DFT results

formula & symmetry & system & functional & result & experimental value \\
\hline
Zn3ScInSe6 & R3 & - & DFT (r2SCAN) & calculated electronic band gap 2.0 eV & - \\
orthorhombic tridymite (SiO₂) & #20 & - & DFT (r2SCAN) & average volume per atom 15 Å³ per atom & volume 15.08 Å³/atom (diffraction) \\
Rb₂GeCl₄ & #12 & - & hybrid DFT (HSE06) & calculated lowest direct bandgap 3.943 eV & - \\
CaTiIrAl & #216 & - & PET-OMat-S (machine-learned potential) & polycrystalline longitudinal elastic wave velocity v_l 4.696 km s⁻¹; polycrystalline shear wave velocity 2.181 km s⁻¹; Θ_D (elastic) 284.2 K & - \\
Lu₄SiGeS₂ & #65 & - & DFT (r2SCAN) & formation enthalpy -1.6 eV atom⁻¹ & - \\
MnTiCl₆ & #148 & +3.38% shear, axes [11-20] and [0001] & hybrid DFT (HSE06) & mean NN distance 2.360 Å; minimum first-shell distance around Ti 2.336 Å; longest Ti bond length in the first coordination shell 2.343 Å & - \\
Rb₄CuAu₃O₈ & #8 & - & PET-OMAD-S (machine-learned potential) & average volume per atom 21 Å³ per atom & - \\
RuCo5Cu2 & P-6m2 & +3.38% shear strain between [11-20] and [0001] & DFT-PBEsol & net magnetization 1.0 μ_B/atom & - \\
Ni₃SbI₃ & #6 & - & DFT-PBEsol & average volume per atom 24 Å³ per atom & - \\
Ti₂InN & #160 & -4.5% (11-20) biaxial strain, out-of-plane dimension fixed & DFT (r2SCAN) & mean density of states in a window of roughly ±0.2 eV centred on E_F 0.500 states/eV per atom; Fermi-surface average of v_F 3.133 10⁵ m/s; ΔE vs. the undeformed cell 77.92 meV/atom; average in-plane stress (tensile positive) -21.24 GPa & - \\
θ-TaN & - & ε_biax = -1.2% in the (10-10) plane & HSE03 & calculated electronic band gap 0.0 eV & unstrained TaN (ε, hexagonal B35): band gap 0 eV (a metal, no gap) \\
InPS & #12 & - & rev-vdW-DF2 & Θ_D (elastic) 197.4 K & - \\